DFT results

crystal & space group & case & lab value & method & result \\
\hline
KLiTe & P$\bar{6}$m2 & - & - & PBEsol & long-wavelength refractive index (mean over directions) 2.094; birefringence (extraordinary less ordinary index) -0.072 \\
HfRhPdCu & Pmmm & - & - & vdW-DF3-opt1 & volume 15 Å³ per atom \\
beta-InSe & P63/mmc & +0.5% uniaxial strain along [11-20] & InSe (P63/mmc): band gap 1.34 eV (as the energy of the lowest free exciton, at 17 K, by optical absorption, on a single crystal) & HSE06+D3 & calculated smallest direct gap 1.235 eV \\
FePtF6 & R-3 & - & - & PBEsol & magnetic moment 0.5 μB per atom \\
In$_4$AlPAs$_4$ & Imm2 & - & - & evGW@r²SCAN & calculated smallest direct gap 0.995 eV \\
KInS$_2$ & R3m & - & - & r²SCAN & elastic constant C33 94.01 GPa; elastic constant C44 23.18 GPa; Poisson's ratio (Hill average) 0.276; longitudinal speed of sound in a polycrystal 4.737 km/s; transverse speed of sound in a polycrystal 2.635 km/s; elastic Debye temperature 302.6 K \\
PtSSe & C2/m & - & - & HSE06 & calculated band gap 1.2 eV \\
RbBe$_4$As$_3$ & P4/mmm & - & - & GW (G0W0 from HSE06) & calculated smallest direct gap 1.708 eV \\